| formula | symmetry | theory | volume [Å³/atom] | experiment |
|---|---|---|---|---|
| platinum bismuth selenide Pt3Bi2Se2 | I2_13, No. 199 | PBEsol | 22.1 | - |
| hafnium zinc oxide Hf3ZnO | Cmcm, No. 63 | r2SCAN+rVV10 | 16.0 | - |
| Ge2 O6 Zr1 | Pbcn, No. 60 | r²SCAN | 10.0 | - |
| Pd-Bi compound Pd3Bi2 | Ibam, No. 72 | r²SCAN | 20.6 | - |
| nickel cobalt oxide Ni4CoO8 | C2/m, No. 12 | r2SCAN+U | 10.0 | - |
| strontium lanthanum telluride SrLa4Te5 | I4/m, No. 87 | r2SCAN+rVV10 | 34.2 | - |
| Bi1 O1 S1 | I4/mmm, No. 139 | r2SCAN+rVV10 | 18.6 | - |
| potassium terbium copper telluride KTb2CuTe4 | Cmcm, No. 63 | r²SCAN | 31.6 | - |
| samarium manganese titanium oxide Sm2MnTiO6 | P2_1/c, No. 14 | r2SCAN+U | 12.2 | volume 12.14 Å³/atom (diffraction) |
| Mn3FeS6 | P1 | r²SCAN | 18.5 | - |
| Fe-Co-Ni compound FeCo4Ni4 | I4/mmm, No. 139 | r²SCAN | 10.7 | - |
| Cu-In compound Cu7In | Fm-3m, No. 225 | r²SCAN | 12.7 | - |